Within PBE, Cu1 Mg1 O2 [P6̄m2, #187] is found to have a N(E) within ~0.2 eV of EF of 0.468 states/eV per atom and an average Fermi velocity of 2.855 10⁵ m/s.
Within r2SCAN, Pd2 Si4 Ta1 Ti1 [Pm, #6] (at 5 gigapascals) is found to have a N(E) within ~0.2 eV of EF of 0.345 states/eV per atom.
Within LDA, Ag2CuSn [P-6m2] (at 8 GPa) is found to have a N(E) within ~0.2 eV of EF of 0.292 states/eV per atom.
Experiment gives unstrained Fe3Pt (Pm-3m) an ordered moment of 2.7 μB (for Fe). L12-ordered Fe₃Pt (uniaxial strain ∥ [001]: +1%) was studied in LDA, where its N(E) within ~0.2 eV of EF equals 1.376 states/eV per atom, its near-EF spin polarization equals -12.27 % and its maximum spin magnetic moment on a single atom equals 2.384 Bohr magnetons.